Benchmark for FeC4O4·2H2O (R-3)

Volume: calculated: r²SCAN+U+rVV10 12.13 Å³/atom | experiment: 12.18 Å³/atom (298 K, diffraction)